Calculated properties

| Formula | Space group | Case | Method | Remark | Result | measured |
|---|---|---|---|---|---|---|
| La₂PbI₂ | R-3m | (001) biaxial strain, ε = +1% | vdW-DF3-opt1 | - | hole conductivity effective mass (directional harmonic mean) 0.597 m_0; strain energy per atom 1.247 meV per atom; average in-plane normal stress (+ tensile, − compressive) 0.521 GPa | - |
| Co₃NP | Cmcm | - | r2SCAN | - | θD from elastic constants 592.7 K | - |
| Ta₂W₃ | R-3m | - | vdW-DF-cx | - | volume per atom 16.5 A^3/atom | - |
| SnO2 | C2/m | - | HSE06 | - | volume per atom 12.7 A^3/atom | SnO2 (P42/mnm): volume 11.97 Å³/atom (diffraction) |
| Cd2WNbN4 | P-6m2 | at 10 GPa | PBEsol | - | electronic density of states near the Fermi level (within about 0.2 eV) 0.338 states/eV per atom | - |
| β-NaFeO2-type zinc germanium nitride | - | -1% uniaxial deformation along [001] | HLE17 | - | computed Eg^dir 2.580 eV | unstrained ZnGeN2 (Pna21): band gap 3.2 eV |
| Eu₂BiSb₂ | Immm | -1% uniaxial deformation along [010] | PBEsol | - | net magnetization 2.72 μ_B/atom | - |
| RuN₃O₃I | P6₃mc | cell parameters taken from RuN₃O₃Br | LAK | doubtful | hole conductivity effective mass (directional harmonic mean) 2.771 m_0 | - |
| C₅H₁₀CdN₄O₄S₂ | P2₁2₁2₁ | at 4 GPa | r²SCAN+D3(BJ) | - | effective mass of electrons 3.02 m_0 | - |
| ferroelectric orthorhombic zirconium dioxide | - | sheared by +1.5% between the [010] and [100] axes | BLYP | doubtful | effective mass of electrons 1.33 m_0 | - |
| Pt₇Ni | Fm-3m | -3% uniaxial deformation along [111] | PBEsol | - | a-axis lattice constant 7.735 Å; density ρ 20.46 g/cm³; nearest-neighbor distance averaged over all atoms 2.697 Å; shortest center-to-vertex distance in the Pt coordination polyhedron 2.697 Å; maximum distance from Pt to its first-shell neighbors 2.772 Å; average transverse strain 1.131 % | - |
| ZnV2O6 | C2 | - | PBEsol | - | volume per atom 13.1 A^3/atom | volume 11.07 Å³/atom (diffraction) |
| Sc₄NiPt₂Cu | R-3m | - | PET-OMat-S (machine-learned potential) | - | lowest q = 0 optical phonon frequency ν_opt (minus sign if imaginary) 55.26 1/cm | - |
| Kr | P63/mmc | at 8 GPa | rev-vdW-DF2 | - | effective mass of electrons 0.34 m_0 | Kr (solid, Fm-3m) at ambient pressure: electron mass 0.5 m_e (from Wannier series of methyl iodide impurity, impurity absorption spectra) |
| Mg₂Pb₃Se₃S₂ | Imm2 | +0.75% uniaxial deformation along [100] | SevenNet-0 (machine-learned potential) | - | volume per atom 25.4 A^3/atom | - |
| CaMn₂Sb₂ | P-3m1 | (0001) biaxial strain, ε = +3% | LDA (VWN) | not the ground state | electronic density of states near the Fermi level (within about 0.2 eV) 1.205 states/eV per atom; spin polarization P close to the Fermi level -46.62 %; largest on-site spin moment 2.884 μB | CaMn2Sb2 (P-3m1): ordered moment 3.38 μB (for Mn, by neutron diffraction, on a powder, where another study found 2.8 μB) |
| WRh₃ | P6₃/mmc | - | WC | - | electronic density of states near the Fermi level (within about 0.2 eV) 0.747 states/eV per atom | - |
| HfPt2S2Se4 | P3m1 | -2.4% biaxial strain in the (0001) plane, other dimensions held | r²SCAN+D3(BJ) | - | computed Eg^dir 1.124 eV | - |
| Zr₂Pt₆B | Fm-3m | - | LDA | - | electronic density of states near the Fermi level (within about 0.2 eV) 1.105 states/eV per atom | - |
| WSbBi | C2/m | - | TM | doubtful: it includes the strain energy of another functional's geometry | formation energy from the elements 0.16 eV per atom | - |
| Pd₂Pb₃ | P6₃/mmc | - | MS0 | - | electronic density of states near the Fermi level (within about 0.2 eV) 0.361 states/eV per atom | - |
| Cd₅STe₄ | C2/m | - | r2SCAN | - | average distance from the Cd site to its 6 nearest neighbors 3.003 Å | - |
| Bi2GaSbTe6 | Cm | - | PET-OMat-S (machine-learned potential) | doubtful: it includes the strain energy of another functional's geometry | ΔE relative to the Pm ordered structure (30% unlike pairs) -1.034 meV per atom | - |
| GaAlPSb | Pmc21 | - | PET-OMat-S (machine-learned potential) | - | formation energy from the elements -0.28 eV per atom | - |
| NiPt | Amm2 | +0.5% uniaxial deformation along [001] | WC | - | electronic density of states near the Fermi level (within about 0.2 eV) 1.694 states/eV per atom; spin polarization P close to the Fermi level -67.87 %; largest on-site spin moment 0.826 μB | unstrained Ni0.5Pt0.5 (alloy, Fm-3m): ordered moment 0.28 μB (for Ni, magnetic diffuse neutron scattering) |
| Pd₄In₃Sn₃ | P2/c | - | PET-OMat-S (machine-learned potential) | - | volume per atom 21.3 A^3/atom | - |
| In₃B₃N₄As₂ | Amm2 | - | r²SCAN+D3(BJ) | - | formation energy from the elements 0.00 eV per atom | - |
| Nb₃W | Immm | - | r2SCAN | - | volume per atom 17.4 A^3/atom | - |
| magnesium orthosilicate | P-3m1 | - | rigid-ion Morse (force field) | - | volume per atom 10.8 A^3/atom | Mg2SiO4 (Pnma): volume 10.37 Å³/atom (diffraction) |
| Co₂Pt₂Ni₃Al₇ | P4/mmm | (001) biaxial strain, ε = +1% | r2SCAN | - | electronic density of states near the Fermi level (within about 0.4 eV) 0.452 states/eV per atom | - |
| CdHgSTe | P3m1 | +1.5% biaxial (11-20) strain at constant perpendicular cell length | Stillinger-Weber (force field) | - | strain energy per atom 4.652 meV per atom; average in-plane normal stress (+ tensile, − compressive) 1.661 GPa | - |
| Ru₂As₃P | Pm | +2.4% biaxial (001) strain at constant perpendicular cell length | HSE06 | - | nearest-neighbor distance averaged over all atoms 2.412 Å; shortest center-to-vertex distance in the As coordination polyhedron 2.442 Å; maximum distance from As to its first-shell neighbors 2.544 Å | - |